With r2SCAN, we obtain for Cu3SbSe4 (space group P-43m) a 3d orbital population per Cu atom (occupied states) of 9.7, a centroid of the occupied Cu 3d PDOS (EF = 0) of -2.26 eV, a 5s orbital population per Sb atom (occupied states) of 1.7, a centroid of the occupied Sb 5s PDOS (EF = 0) of -10.16 eV, a 5p orbital population per Sb atom (occupied states) of 2.6 and a 4p orbital population per Se atom (occupied states) of 4.7. With r²SCAN+rVV10, we obtain for K6OSe2 (space group P-3m1) a hull distance of 0.0 meV per atom, a cohesive energy per atom of 2.80 eV atom⁻¹ and a D_calc of 2.71 g/cm3. With r2SCAN, we obtain for TlH3As4O12 (space group P1) a calculated energy band gap of 3.8 eV. Calculations on C2HN3PbS (space group Pbca) with r²SCAN+rVV10 yield a 2p orbital population per N atom (occupied states) of 3.5, a centre of gravity of the occupied N 2p states with respect to the top of the valence band of -5.12 eV, a 1s orbital population per H atom (occupied states) of 0.7, a centre of gravity of the occupied H 1s states with respect to the top of the valence band of -7.88 eV, a 3p orbital population per S atom (occupied states) of 4.4 and a centre of gravity of the occupied S 3p states with respect to the top of the valence band of -2.66 eV. Calculations on AuAlS2 (space group P2/c) with r2SCAN yield a NN Au–S separation of 2.34 Å and a NN Al–S separation of 2.38 Å. With r2SCAN, we obtain for Co4InTi5 (space group P4/mmm) an orbital-resolved DOS at EF for Ti 3d (eV⁻¹ per Ti atom) of 0.81, an orbital-resolved DOS at EF for Co 3d (eV⁻¹ per Co atom) of 0.20, an orbital-resolved DOS at EF for In 5s (eV⁻¹ per In atom) of 0.011 and an orbital-resolved DOS at EF for In 5p (eV⁻¹ per In atom) of 0.18. Calculations on FeInLa4 (space group Immm) with r2SCAN yield a density of states at the Fermi energy of 0.79 per eV per atom. With r2SCAN, we obtain for FePt2V2 (space group C2/m) an average partial charge on vanadium by Bader partitioning of 1.13 e, an average partial charge on iron by Bader partitioning of 0.26 e and an average partial charge on platinum by Bader partitioning of -1.26 e. With r²SCAN+rVV10, we obtain for AcBa2NpS6 (space group P21/c) a 5f orbital population per Np atom (occupied states) of 3.9, a centre of gravity of the occupied Np 5f states with respect to the top of the valence band of -1.09 eV, a 3p orbital population per S atom (occupied states) of 4.8 and a centre of gravity of the occupied S 3p states with respect to the top of the valence band of -1.77 eV. With HSE06, we obtain for CaGaLaO4 (space group Pnma) a calculated energy band gap of 5.1 eV. With r²SCAN+rVV10, we obtain for Ag3GeTe4 (space group I-42m) a centroid of the occupied Te 5s PDOS (EF = 0) of -11.21 eV, a 5p orbital population per Te atom (occupied states) of 4.5 and a centroid of the occupied Te 5p PDOS (EF = 0) of -2.61 eV. Calculations on C12H11Cl3N3Ru (space group P-1) with r²SCAN+rVV10 yield a principal component of the electric field gradient at the ruthenium site of -24.2 ×10²¹ V/m², an asymmetry parameter η of the Ru EFG tensor of 0.32, an absolute value of eQV_zz/h at the ruthenium nucleus of 269 MHz and a position of the highest-frequency peak in the ruthenium NQR spectrum of 79.1 MHz. With r2SCAN, we obtain for CoHf2Rh (space group P4/mmm) a DOS(EF) (with SOC) of 0.54 per eV per atom and a cohesive energy Ec including the spin-orbit interaction of 6.13 eV atom⁻¹. With r2SCAN, we obtain for Ca5Ga2Mg (space group I4/mcm) a principal component of the electric field gradient at the magnesium site of -0.44 ×10²¹ V/m², an asymmetry parameter η of the Mg EFG tensor of 0.00, an absolute value of eQV_zz/h at the magnesium nucleus of 2.12 MHz, a position of the highest-frequency peak in the magnesium NQR spectrum of 0.635 MHz, a principal component of the electric field gradient at the gallium site of -4.20 ×10²¹ V/m² and an asymmetry parameter η of the Ga EFG tensor of 0.67. Calculations on C11H10N2O2 (space group P21) with r²SCAN+rVV10 yield a 2p orbital population per C atom (occupied states) of 2.7, a centre of gravity of the occupied C 2p states with respect to the top of the valence band of -4.59 eV, a 1s orbital population per H atom (occupied states) of 0.7, a centre of gravity of the occupied H 1s states with respect to the top of the valence band of -5.51 eV, a 2p orbital population per O atom (occupied states) of 4.7 and a centre of gravity of the occupied O 2p states with respect to the top of the valence band of -2.96 eV. Calculations on Dy3Na3PaS8 (space group R-3m) with HSE06 (remark: 4f levels left out) yield a calculated smallest direct gap of 1.72 eV. Calculations on Cs4PuCl7 (space group C2/m) with HSE06 yield a calculated energy band gap of 3.5 eV. With r2SCAN, we obtain for Cu3O18Sc2Se6 (space group P21/c) an average volume per atom of 14 Å³/atom. Calculations on Ca3NiCu8 (space group R-3m) with r2SCAN yield a compression modulus of 90 GPa. Calculations on PdS6Ti3 (space group P-31c) with r2SCAN yield a NN Ti–S separation of 2.40 Å and a NN Pd–S separation of 2.51 Å. With r2SCAN, we obtain for Ge3PtSr2 (space group Fmmm) an average partial charge on strontium by Bader partitioning of 1.42 e, an average partial charge on platinum by Bader partitioning of -1.29 e and an average partial charge on germanium by Bader partitioning of -0.52 e. Calculations on Rb2VF4 (space group I4/mmm) with r²SCAN+U shifted to the HSE06 gap yield a lowest photon energy with direct absorption coefficient α_dir ≥ 1 μm⁻¹ of 5.43 eV, a calculated E_onset − Eg of 2.12 eV, a lowest photon energy with direct absorption coefficient α_dir ≥ 10 μm⁻¹ of 5.83 eV, a coefficient of direct absorption for 589 nm light of 0.00 per μm and an ideal solar conversion efficiency of a 0.5 micron thick PV cell without phonon-assisted absorption of 0.0 %. With r2SCAN, we obtain for Ni17Y2 (space group P63/mmc) an average Bader volume of Y of 13.8 Å³ and an average Bader volume of Ni of 12.1 Å³. With r²SCAN+rVV10, we obtain for Ta2WTe6 (space group C2/m) a R(450 nm) of 40 %, a R(550 nm) of 40 %, a R(633 nm) of 38 % and a R(650 nm) of 38 %. With r²SCAN+rVV10, we obtain for KLaSr2Te4 (space group P2/m) a splitting of the top two valence bands of 0.00 eV. With r2SCAN, we obtain for α-N3Rb a formation energy per atom of -0.2 eV atom⁻¹. Experimentally, N3Rb (I4/mcm) has a formation enthalpy of -0.42 kJ/mol (298 K). With r²SCAN+rVV10, we obtain for Rb2AgSbCl6 (space group P21/c) a 4p orbital population per Rb atom (occupied states) of 6.0, a centre of gravity of the occupied Rb 4p states with respect to the top of the valence band of -10.41 eV, a 4d orbital population per Ag atom (occupied states) of 9.9, a centre of gravity of the occupied Ag 4d states with respect to the top of the valence band of -2.68 eV, a 5s orbital population per Sb atom (occupied states) of 1.9 and a centre of gravity of the occupied Sb 5s states with respect to the top of the valence band of -7.95 eV. Calculations on AgCoF4 (space group Cmmm) with r²SCAN+U yield a principal component of the electric field gradient at the silver site of 5.18 ×10²¹ V/m², an asymmetry parameter η of the Ag EFG tensor of 0.03, a principal component of the electric field gradient at the cobalt site of 11.9 ×10²¹ V/m², an asymmetry parameter η of the Co EFG tensor of 0.09, an absolute value of eQV_zz/h at the cobalt nucleus of 121 MHz and a position of the highest-frequency peak in the cobalt NQR spectrum of 25.8 MHz. With r2SCAN, we obtain for Al9Au4La11 (space group Cmmm) a 5d orbital population per La atom (occupied states) of 2.3, a centroid of the occupied La 5d PDOS (EF = 0) of -2.10 eV, a 4f orbital population per La atom (occupied states) of 0.2, a centroid of the occupied La 4f PDOS (EF = 0) of -1.42 eV, a 5d orbital population per Au atom (occupied states) of 9.4 and a centroid of the occupied Au 5d PDOS (EF = 0) of -5.36 eV. With r²SCAN+U+rVV10, we obtain for Br6In2MnPb (space group P21/c) an average partial charge on lead by Bader partitioning of 1.20 e, an average partial charge on manganese by Bader partitioning of 1.36 e, an average partial charge on indium by Bader partitioning of 0.75 e and an average partial charge on bromine by Bader partitioning of -0.68 e. Calculations on As2BPd8 (space group C2/m) with r2SCAN yield an optical absorption per unit volume of a small spherical particle in water between 400 and 700 nm of 17 μm²/μm³ and an optical absorption per unit volume of a small spherical particle in water between 700 and 1350 nm of 5.2 μm²/μm³. With r2SCAN, we obtain for fcc Ca (space group Fm-3m) an elastic constant C11 of 22.8 GPa, an elastic constant C12 of 15.5 GPa and an elastic constant C44 of 16.7 GPa. In experiments on it, the C11 is 22.8 GPa (single crystal), the C12 is 18.2 GPa and the C44 is 16.3 GPa (inelastic neutron scattering).